MnTiO3 (space group R3c), at 4 GPa by rigid-ion Morse (force field) → volume 10.5 Å³/atom [observed: MnTiO3 (R-3) at ambient pressure: volume = 10.89 Å³/atom (diffraction)]
TiW3C2 (space group P6_3/mmc) by SevenNet-0 (machine-learned potential) → bulk modulus 173 GPa
InPS4 (space group I-4) by r2SCAN → formation energy -0.52 eV/atom
YScIn4N6 (space group Cm) by LDA (remark: doubtful: it includes the strain energy of another functional's geometry) → formation energy -0.72 eV/atom
Ba3CaMg2B3O9F3 (space group R3) by SevenNet-0 (machine-learned potential) (remark: without LO-TO splitting) → highest zone-center phonon 1220 cm-1
ordered NaCl0.5Br0.5 (space group R-3m), -1% biaxial strain in the (10-10) plane by PBE → lowest optical phonon at the zone centre (negative if imaginary) 87.78 cm⁻¹, mean electronic relative permittivity 2.681, long-wavelength refractive index (mean over directions) 1.637
cubic Li3Bi, -1.5% uniaxial strain along [111] by PBE+D3(BJ) (remark: without LO-TO splitting) → highest zone-center phonon 382 cm-1
ordered In0.5Ga0.5P0.5As0.5 (space group R3m) by PBE+D3(BJ) → formation energy -0.24 eV/atom
ordered Mg0.5Zn0.5O (space group R-3m), +1.6% biaxial strain in the (0001) plane by PBEsol → strain normal to the (0001) plane -0.992 %
ordered Hf0.5Zr0.5Cl4 (space group P2) by PBE+D3(BJ) → density 3.344 g/cm³, mean distance to the nearest neighbour 2.386 Å, lattice constant a 6.195 Å, lattice constant b 7.403 Å, lattice constant c 6.322 Å, β of the conventional cell 108.6 °
TiFe3O6 (space group R3) by r2SCAN → magnetic moment 0.40 μB/atom
A15 Mo3Si by r2SCAN (remark: doubtful) → density of states at the Fermi level 0.475 states/eV per atom
CaSrNF (space group R3m) by PBEsol → volume 16.8 Å³/atom
LaLuAl2O6 (space group I-42m) by PBEsol → formation energy -3.31 eV/atom
Sc2OSeTe (space group Cm) by PBEsol (remark: doubtful: the cells may differ in a second way, such as a distortion that only some of them made, so their differences needn't come from the stated change) → density 5.252 g/cm³, mean distance to the nearest neighbour 2.439 Å, lattice constant a 6.322 Å, lattice constant b 10.97 Å, lattice constant c 8.810 Å, β of the conventional cell 104.0 °
alpha-AlH3 by PET-OMAD-S (machine-learned potential) → lowest optical phonon at the zone centre (negative if imaginary) 272.3 cm⁻¹